DFT results

Compound; Space group; lab value; Theory; Remark; Result
Cu2H3O10RbS2; C2/m; a = 9.005, b = 6.305, c = 7.802 Å (diffraction, on the paper's own axes); r2SCAN; not the ground state; "density 3.691 g/cm³; mean distance to the nearest neighbour 1.477 Å; lattice constant a 8.995 Å; lattice constant b 6.286 Å; lattice constant c 7.837 Å; β of the conventional cell 116.8 °"
CrHf4N4; I4/m; -; r2SCAN; -; "density 12.54 g/cm³; mean distance to the nearest neighbour 2.164 Å; lattice constant a 6.953 Å; lattice constant c 4.505 Å; mean distance from the Cr site to its 4 nearest neighbours 2.168 Å"
NaBiS2; P4/mmm; -; PBEsol; -; "density 5.492 g/cm³; mean distance to the nearest neighbour 2.749 Å"
Ni5Ti; C2/m; -; r2SCAN; -; "density 8.498 g/cm³; mean distance to the nearest neighbour 2.471 Å; lattice constant a 7.941 Å; lattice constant b 3.536 Å; lattice constant c 5.014 Å; β of the conventional cell 108.6 °"